Simulation summary

LiRb2SbCl6 (space group Fm-3m, no. 225)
functional: r2SCAN+rVV10
formation enthalpy: -1.80 eV atom⁻¹

Ga2S3 (space group Imm2)
functional: r2SCAN+rVV10
formation enthalpy: -0.78 eV atom⁻¹
experimental value: Ga2S3 (Cc): formation enthalpy -516 kJ/mol (298 K, thermochemical tables)

Ta4Ti6Sc3NaNS25 (space group P3, no. 143)
functional: r²SCAN
formation enthalpy: -1.48 eV atom⁻¹

Cd4Re25 (space group I-43m, no. 217), no spin
functional: r²SCAN
formation enthalpy: 0.14 eV atom⁻¹

PbCd7Be8Te16 (space group P-4)
functional: r2SCAN+rVV10
formation enthalpy: -0.43 eV atom⁻¹

In2Ni3Sb (space group Cmcm, no. 63)
functional: r²SCAN
formation enthalpy: -0.17 eV atom⁻¹

ZnCu4Pt3 (space group P6_3/mmc, no. 194)
functional: r²SCAN
formation enthalpy: -0.21 eV atom⁻¹

CaN7 (space group R-3m, no. 166)
functional: r²SCAN
formation enthalpy: -0.17 eV atom⁻¹

W8MnCu6PbO32 (space group P1, no. 1)
functional: r2SCAN+U
formation enthalpy: -1.81 eV atom⁻¹

AlYN2 (space group Fdd2, no. 43)
functional: r²SCAN
formation enthalpy: -1.54 eV atom⁻¹

Au3CuPd2Zr2 (space group P2_1/m, no. 11)
functional: r²SCAN
formation enthalpy: -0.60 eV atom⁻¹

Sn2BF7 (space group Pnma, no. 62), no spin
functional: r2SCAN+rVV10
formation enthalpy: -2.73 eV atom⁻¹